Computed values

indium oxide (No. 62)
functional: r2SCAN
average volume per atom: 12 Å^3/atom
lab value: In2O3 (R-3c): volume = 12.61 Å³/atom (diffraction)

silver aluminum selenide (No. 166)
functional: PET-OMat-S+D3(BJ) (machine-learned potential)
average volume per atom: 23 Å^3/atom
lab value: AgAlSe2 (I-42d): volume = 23.83 Å³/atom (diffraction)

MgSnBi2 (No. 122)
functional: PET-OMat-S (machine-learned potential)
average volume per atom: 39 Å^3/atom

Ga3AlNAs3 (No. 25)
functional: PET-MAD-S 1.6 (machine-learned potential)
average volume per atom: 19 Å^3/atom

cubic Laves phase TaCo2
functional: r2SCAN+rVV10
average volume per atom: 13 Å^3/atom
lab value: volume = 12.59 Å³/atom (diffraction)

InSbS3 (No. 36), uniaxial [010] strain of +1.2%
functional: r2SCAN+D3(BJ)-ATM
average volume per atom: 24 Å^3/atom

copper aluminum ditelluride (No. 122)
functional: r2SCAN
average volume per atom: 27 Å^3/atom

NaLiZnS2 (No. 156)
functional: SCAN+rVV10
average volume per atom: 18 Å^3/atom

V2Ru (No. 12)
functional: MACE-MPA-0 (machine-learned potential)
average volume per atom: 14 Å^3/atom

HfZrMoIr (No. 99)
functional: r2SCAN
average volume per atom: 18 Å^3/atom

Cs2CaCl4 (I4/mmm)
functional: LDA
average volume per atom: 33 Å^3/atom

Ra2YMoO6 (No. 225), (001) biaxial strain, ε = +1.5%
functional: r2SCAN
average volume per atom: 16 Å^3/atom

B2 RuZr (No. 221)
functional: PET-OMat-S (machine-learned potential)
average volume per atom: 17 Å^3/atom
lab value: volume = 17.16 Å³/atom (diffraction)

HfRhCuSn (F-43m)
functional: HSE06
average volume per atom: 16 Å^3/atom

V6PtCd (No. 200)
functional: LDA
average volume per atom: 14 Å^3/atom

ScCu4ZnAl2 (No. 123)
functional: r2SCAN+SOC
average volume per atom: 14 Å^3/atom

phosphorus triiodide (No. 2)
functional: r2SCAN+D3(BJ)
average volume per atom: 44 Å^3/atom

HfSnS4 (No. 164), (0001) biaxial strain, ε = +0.5%
functional: PET-OMAD-S+D3(BJ) (machine-learned potential)
average volume per atom: 21 Å^3/atom

ZrTi2SSe5 (No. 8)
functional: HSE06+D3(BJ)
average volume per atom: 21 Å^3/atom

CuZnIn (No. 216)
functional: LDA
average volume per atom: 17 Å^3/atom

YCuAs (No. 194)
functional: LDA
average volume per atom: 18 Å^3/atom

Fe2NiPd (No. 65)
functional: PBEsol
average volume per atom: 12 Å^3/atom

ZrTiAs2 (P-6m2)
functional: PBEsol
average volume per atom: 18 Å^3/atom

Cs2SeF2Br3Cl (No. 42)
functional: PET-MAD-S 1.6 (machine-learned potential)
average volume per atom: 32 Å^3/atom

Li3LaAs2 (No. 164)
functional: LAK
average volume per atom: 20 Å^3/atom

Zn6SeTe5 (P3m1)
functional: LDA
average volume per atom: 26 Å^3/atom

CuAgIn2S4 (No. 82)
functional: r2SCAN
average volume per atom: 23 Å^3/atom

CaSr2Sb2 (No. 164)
functional: HSE06
average volume per atom: 37 Å^3/atom

YCo4Ga (No. 216), uniaxial [001] strain of -3%
functional: r2SCAN
average volume per atom: 14 Å^3/atom

Ag2LiAsSe4 (No. 82)
functional: HISS+SOC
average volume per atom: 25 Å^3/atom

Ba4BiTe2Br (No. 139)
functional: HSEsol
average volume per atom: 42 Å^3/atom

ScAlN2 (No. 99)
functional: PET-OMat-S (machine-learned potential)
average volume per atom: 10 Å^3/atom